SrGa5 in #191
functional: MACE-MPA-0 (machine-learned potential)
bulk modulus B: 39 GPa

ZrNbVN3 in #182
functional: MACE-MPA-0 (machine-learned potential)
bulk modulus B: 276 GPa

CSi2Ge2 in Cm
functional: PET-MAD-S 1.6 (machine-learned potential)
bulk modulus B: 107 GPa

SrSc2HfO6 in P-3m1
functional: PBEsol
bulk modulus B: 151 GPa

KInO2 in #194
functional: LDA
bulk modulus B: 108 GPa

VSeTe in #12
functional: PBEsol
bulk modulus B: 29 GPa

Ni2CuAl4 in #139
functional: HSE06
bulk modulus B: 135 GPa

AuSbO2 in #11
functional: r2SCAN
bulk modulus B: 40 GPa

Sc5GaN6 in #10
functional: PBEsol
bulk modulus B: 212 GPa

FrK4Br5 in Immm
functional: PBEsol
bulk modulus B: 14 GPa

MgZn3Se3Te in #38
functional: PET-MAD-S 1.6 (machine-learned potential)
bulk modulus B: 53 GPa

hexagonal WN in #187
functional: PET-OMAD-S (machine-learned potential)
bulk modulus B: 360 GPa
measured: bulk modulus = 342 GPa (powder, hydrostatic volume compression)

YRhGe3 in I4mm
functional: PET-MAD-S 1.6 (machine-learned potential)
bulk modulus B: 99 GPa

Ti6AgGa in P-6m2
functional: PET-OMat-S (machine-learned potential)
bulk modulus B: 109 GPa

LaSb2O4I in #123
functional: SevenNet-0 (machine-learned potential)
bulk modulus B: 51 GPa

Rb2PdO2 in #71
functional: LDA
bulk modulus B: 70 GPa

TaNb4 in #87
functional: PBEsol
bulk modulus B: 187 GPa

Al4P2AsSb in #156
functional: PBEsol
bulk modulus B: 72 GPa

As4Se3 in #166
functional: vdW-DF3-opt1
bulk modulus B: 52 GPa

VZr2 in #191
functional: SevenNet-0 (machine-learned potential)
bulk modulus B: 104 GPa

MgYPt4 in #216
functional: HSE06
bulk modulus B: 176 GPa

AuVO3 in #8
functional: PET-OMAD-S (machine-learned potential)
bulk modulus B: 85 GPa

PbGeSi4 in #44
functional: PET-OMAD-S (machine-learned potential)
bulk modulus B: 67 GPa

GeBiTe3 in #148
functional: PET-OMat-S+D3(BJ) (machine-learned potential)
bulk modulus B: 25 GPa